When trigonal Mn3Ac2O9 in P-3m1 is calculated with r2SCAN meta-GGA, the volume is 11.9 Å³ per atom.

When tetragonal CsNaCu2Se4 in P-42_1m is calculated with r²SCAN+rVV10, the volume is 25.9 Å³ per atom.

When tetragonal Tl3BrF2 in P4mm is calculated with HSEsol, the volume is 26.6 Å³ per atom.

We ran r²SCAN+rVV10 on monoclinic Pd2S3Br in C2/m and found that its volume is 20.6 Å³ per atom.

We ran r2SCAN meta-GGA on tetragonal LaPt2B2C in I4/mmm and found that its volume is 13.5 Å³ per atom.

When cavoite (CaV3O7) is calculated with r²SCAN+U, the volume is 13.0 Å³ per atom. Experimentally, it has a volume of 13.01 Å³/atom (219 K, diffraction).

We ran r2SCAN meta-GGA on tetragonal BaTlPb2 in P4/mmm and found that its volume is 33.3 Å³ per atom.

When monoclinic CaAl2O4 in P2/c is calculated with r2SCAN meta-GGA, the volume is 10.9 Å³ per atom. In experiments on CaAl2O4 (P21/c), the volume is 12.73 Å³/atom (diffraction).

When monoclinic CrS is calculated with HSE06 hybrid DFT, the volume is 17.4 Å³ per atom. Experiment gives CrS (P63/mmc) a volume of 14.81 Å³/atom (diffraction).

We ran DFT (PBE) on rhombohedral CrVO3 in R3c and found that its volume is 9.8 Å³ per atom.

When tetragonal Cs5AuSn4 in P4/n is calculated with r2SCAN meta-GGA, the volume is 51.7 Å³ per atom.

When KLiZnSe2 in I-4m2 is calculated with r²SCAN+rVV10, the volume is 22.7 Å³ per atom.

We ran r²SCAN+U on orthorhombic Tl7Fe2F11 in Amm2 and found that its volume is 18.5 Å³ per atom.

When KCrH3 in P63/mmc is calculated with r2SCAN meta-GGA, the volume is 14.9 Å³ per atom.

We ran HSE06 hybrid DFT on rhombohedral RbBiF6 in R-3 and found that its volume is 18.4 Å³ per atom. Experimentally, it has a volume of 16.93 Å³/atom (diffraction).

When cubic HoBi in Fm-3m is calculated with r2SCAN meta-GGA, the volume is 30.9 Å³ per atom. When it is measured, the volume is 30.20 Å³/atom (diffraction).

We ran r2SCAN meta-GGA on monoclinic LiTlCoS2 in P2_1/c and found that its volume is 20.8 Å³ per atom.

When monoclinic Ba4Bi4Te4S7 in C2/m is calculated with r²SCAN+rVV10, the volume is 31.6 Å³ per atom.

When triclinic La2CuTiO6 in P-1 is calculated with r2SCAN meta-GGA, the volume is 12.4 Å³ per atom.

We ran r2SCAN meta-GGA on β1-NiZn in P4/mmm and found that its volume is 11.6 Å³ per atom. In the lab, it shows a volume of 12.19 Å³/atom (diffraction).

When cubic K2FeIO6 in Fm-3m is calculated with HSE06 hybrid DFT, the volume is 12.0 Å³ per atom.

When CsCl-type SrTe in Pm-3m is calculated with r²SCAN+rVV10, the volume is 33.3 Å³ per atom.

When monoclinic Ba2ThO4 in P2_1/c (NM calculation) is calculated with r2SCAN meta-GGA, the volume is 20.1 Å³ per atom.

We ran r2SCAN meta-GGA on cubic Mn2CuH4 in Fd-3m and found that its volume is 7.4 Å³ per atom.

We ran r2SCAN meta-GGA on tetragonal BaMgPH in P4/nmm and found that its volume is 22.2 Å³ per atom.

When orthorhombic Au4I3Cl in Cmm2 is calculated with rev-vdW-DF2, the volume is 30.4 Å³ per atom.

We ran rev-vdW-DF2 on PbO in Cmce and found that its volume is 22.4 Å³ per atom. Measurements on PbO (P4/nmm) find a volume of 19.64 Å³/atom (2 K, diffraction).

We ran r²SCAN+rVV10 on hexagonal RbHoF4 in P6/mmm and found that its volume is 18.3 Å³ per atom.

When monoclinic Ta2O3Cl4 in C2/m is calculated with r²SCAN+D4, the volume is 21.5 Å³ per atom.

We ran DFT (PBE) on CaSnAs2 in I-42d and found that its volume is 31.0 Å³ per atom.

When C14 TaCr2 is calculated with DFT (PBE), the volume is 13.9 Å³ per atom. In experiments on it, the volume is 14.11 Å³/atom (diffraction).

We ran r2SCAN meta-GGA on tetragonal Li3BN2 in I-42d and found that its volume is 6.8 Å³ per atom. Experimentally, Li3BN2 (P42/mnm) has a volume of 9.45 Å³/atom (diffraction).